Crystal, Space group, Case, Method, Remark, Result, measured
wurtzite-derived ZnSiN₂, -, -1% (001) biaxial strain, HSE06 hybrid DFT, -, theoretical minimum vertical band gap 5.257 eV, -
ordered MgS₀.₅Te₀.₅, "I4̄2d, #122", at 1 GPa, GW (G₀W₀@PBEsol), -, theoretical minimum vertical band gap 3.834 eV, -
diamond (C), -, "under biaxial strain of +3% in the (110) plane, other dimensions fixed", TASK, -, theoretical minimum vertical band gap 5.007 eV, "unstrained C (diamond, Fd-3m): smallest direct gap = 7.0 eV (approximate, optical spectrum threshold)"
SiP, "R3m, #160", -, rev-vdW-DF2, -, theoretical minimum vertical band gap 1.968 eV, SiP (Cmc21): band gap = 1.71 eV
SrMoO₄, "C2/c, #15", in the HgMoO₄ lattice, AM05, -, theoretical minimum vertical band gap 3.076 eV, -
Mg₂ZnSSe₂, "P3m1, #156", -, r2SCAN+rVV10+SOC, -, theoretical minimum vertical band gap 2.446 eV, -
Mg₂NbN₃, "C2/c, #15", -, mBJ, -, theoretical minimum vertical band gap 2.571 eV, -
Sr₂Nb₂O₇, "C2/m, #12", -, sX-LDA, -, theoretical minimum vertical band gap 5.592 eV, "Sr2Nb2O7 (layered perovskite, Cmc21): band gap = 3.9 eV"
Mg₃Cd₃Se₂Te₄, "P3m1, #156", +1% (0001) biaxial strain, PBEsol+D3(BJ), -, theoretical minimum vertical band gap 0.877 eV, -
Sn7GeAs8Se8, P2, at 1 GPa, DD-r2SCANH, -, theoretical minimum vertical band gap 2.027 eV, -
AuCuHgSiS₄, "I4̄, #82", -, HSE06 hybrid DFT, -, theoretical minimum vertical band gap 1.204 eV, -
Li₃Tl₂Br₅, "C2/m, #12", "under biaxial strain of +1% in the (001) plane, other dimensions fixed", optB88-vdW, -, theoretical minimum vertical band gap 3.391 eV, -
8H-ZnS, P63mc, "+1.6% biaxial strain in the (11-20) plane, other dimensions held", HSE06 hybrid DFT, -, theoretical minimum vertical band gap 3.203 eV, "unstrained ZnS (8H, P63mc): band gap = 3.83 eV"
SrClBr, "R3̄m, #166", +1% (112̄0) biaxial strain, DFT-LDA, -, theoretical minimum vertical band gap 4.538 eV, -
BaZn₂Pb₃S₆, "C2/m, #12", -, RS-DDH, -, theoretical minimum vertical band gap 1.544 eV, -
double perovskite CaHe₂ZrF₆, -, -, DD-RSH-CAM, -, theoretical minimum vertical band gap 14.40 eV, -
ordered CdS₀.₇₅Te₀.₁₂₅Se₀.₁₂₅, "Pm, #6", -, GW (G₀W₀@r2SCAN), -, theoretical minimum vertical band gap 1.929 eV, -
SrBi₂HfO₆, "R3, #146", at 9 GPa, DFT (PBEsol), -, theoretical minimum vertical band gap 3.006 eV, -
Li6AsSb, P-6m2, -, DFT-LDA, -, theoretical minimum vertical band gap 1.699 eV, -
HfSi₃C₄, "Amm2, #38", -, LC-ωPBE, -, theoretical minimum vertical band gap 7.360 eV, -
RbLaTl₂Br₆, "R3, #146", -, evGW@r2SCAN, -, theoretical minimum vertical band gap 6.871 eV, -
Ca2SrSn2O7, I4/mmm, -, HSE06 hybrid DFT, -, theoretical minimum vertical band gap 4.365 eV, -
anti-K2NiF4-type Ca₄Bi₂O, -, -, mBEEF, -, theoretical minimum vertical band gap 1.439 eV, -
K₂CaTe₂, "Ibam, #72", -, HSE06 hybrid DFT, -, theoretical minimum vertical band gap 3.253 eV, -
CdAl₄As₄S, "R3m, #160", "under biaxial strain of +1.5% in the (0001) plane, other dimensions fixed", HSE06 hybrid DFT, -, theoretical minimum vertical band gap 2.277 eV, -
wurtzite InN, P63mc, -0.8% uniaxial strain along [11-20], HSE06 hybrid DFT, -, theoretical minimum vertical band gap 0.714 eV; energy relative to the unstrained structure 0.076 meV atom⁻¹; uniaxial stress (tension positive) -1.376 GPa, unstrained InN (P63mc): band gap = 0.7 eV (approximate)
ordered LiMg₀.₅Zn₀.₅As, "P4̄m2, #115", -, DFT (PBEsol), -, theoretical minimum vertical band gap 1.015 eV, -
HgSbO₂I, "P2₁/m, #11", -, r2SCAN0, -, theoretical minimum vertical band gap 3.545 eV, -
MgHg3ZnTe5, R3m, -1.2% uniaxial strain along [11-20], HSE06 hybrid DFT, -, theoretical minimum vertical band gap 0.505 eV, -
tetragonal scheelite BiVO₄, -, -1.5% (110) biaxial strain, HSE06 hybrid DFT, -, theoretical minimum vertical band gap 3.302 eV, -
B₄N₃As, "P3m1, #156", "under biaxial strain of +2.4% in the (0001) plane, other dimensions fixed", GFN1-xTB (tight binding), -, theoretical minimum vertical band gap 0.838 eV, -
InSe, "C2/m, #12", "under biaxial strain of +1.5% in the (100) plane, other dimensions fixed", optB88-vdW, doubtful: it relaxed to a cell whose proportions differ from the given one's by over 8%, theoretical minimum vertical band gap 0.990 eV, "unstrained InSe (rhombohedral, R3m): smallest direct gap = 1.35 eV"